First-principles data

Within optPBE-vdW, tetragonal Au1 La5 [P4/mmm] is found to have a near-Fermi-level density of states (DOS, window half-width ≈ 0.2 eV) of 1.540 states/eV per atom.

Cu3Au-type MnPd₃ was studied in PBEsol, where its near-Fermi-level density of states (DOS, window half-width ≈ 0.2 eV) equals 1.073 states/eV per atom, its spin polarisation near the Fermi level equals 3.59 % and its maximum local spin moment equals 3.896 μ_B. In experiments on MnPd3 (I4/mmm), the ordered moment is 4 μB (powder, for Mn, neutron diffraction).

Within WC, a (101)-cut slab of Au1 Ta1 (approximately 8 Å thick, {221} in cubic notation) is found to have a near-Fermi-level density of states (DOS, window half-width ≈ 0.2 eV) of 0.641 states/eV per atom.

Within r2SCAN+SOC, trigonal In3 Sb2(101̄0) [P3̄m1] (4.2 Å thin film) (remark: doubtful) is found to have a near-Fermi-level density of states (DOS, window half-width ≈ 0.2 eV) of 0.635 states/eV per atom.

orthorhombic Co2 Ge1 N1 Sr1 [Cmcm] was studied in r²SCAN, where its near-Fermi-level density of states (DOS, window half-width ≈ 0.2 eV) equals 0.480 states/eV per atom.

tetragonal Ni4 Sb2 Y1(100) [P4₂/mnm] (11.1 Å thin film) was studied in LDA, where its near-Fermi-level density of states (DOS, window half-width ≈ 0.2 eV) equals 0.913 states/eV per atom.

Within r²SCAN, monoclinic In2 Sn1(001) [C2/m] (19.5 Å thin film) is found to have a near-Fermi-level density of states (DOS, window half-width ≈ 0.2 eV) of 0.450 states/eV per atom.

Within PBEsol, tetragonal Co1 Fe1 Ni3(100) [I4mm] (3.7 Å thin film) is found to have a near-Fermi-level density of states (DOS, window half-width ≈ 0.2 eV) of 1.424 states/eV per atom, a spin polarisation near the Fermi level of -76.23 % and a maximum local spin moment of 2.825 μ_B.

monoclinic Ce1 Ru1 Sn1 [C2/m] was studied in HSE06, where its near-Fermi-level density of states (DOS, window half-width ≈ 0.2 eV) equals 0.366 states/eV per atom.

rhombohedral Au1 Ba1 Mg1 Zn1(112̄0) [R3m] (9.4 Å thin film) was studied in r²SCAN, where its near-Fermi-level density of states (DOS, window half-width ≈ 0.2 eV) equals 0.656 states/eV per atom.

Within optPBE-vdW, the (001) surface of Au8AgIn2 [Immm] (17.7 Å film) is found to have a near-Fermi-level density of states (DOS, window half-width ≈ 0.2 eV) of 0.333 states/eV per atom.

A (110)-cut slab of Nb2 Ru1 Te4 (≈11-Å-thick layer with the outermost Te substituted by Se, indices in the ordered crystal's lattice basis) was studied in PBEsol, where its near-Fermi-level density of states (DOS, window half-width ≈ 0.2 eV) equals 0.511 states/eV per atom.

orthorhombic Co4 Fe4 Ni1 Pt1 [Amm2] was studied in BLYP, where its near-Fermi-level density of states (DOS, window half-width ≈ 0.2 eV) equals 0.998 states/eV per atom, its spin polarisation near the Fermi level equals -53.03 % and its maximum local spin moment equals 2.653 μ_B.

Within r²SCAN, orthorhombic Ti1 V3 [Cmcm] is found to have a near-Fermi-level density of states (DOS, window half-width ≈ 0.2 eV) of 1.543 states/eV per atom.

Within PBEsol, hexagonal Ag1 Al1 Y1(101̄0) [P6̄2m] (18.6 Å thin film) is found to have a near-Fermi-level density of states (DOS, window half-width ≈ 0.2 eV) of 0.702 states/eV per atom.

A (110)-cut slab of Mo1 V2 (approximately 11 Å thick) was studied in rev-vdW-DF2, where its near-Fermi-level density of states (DOS, window half-width ≈ 0.2 eV) equals 1.063 states/eV per atom.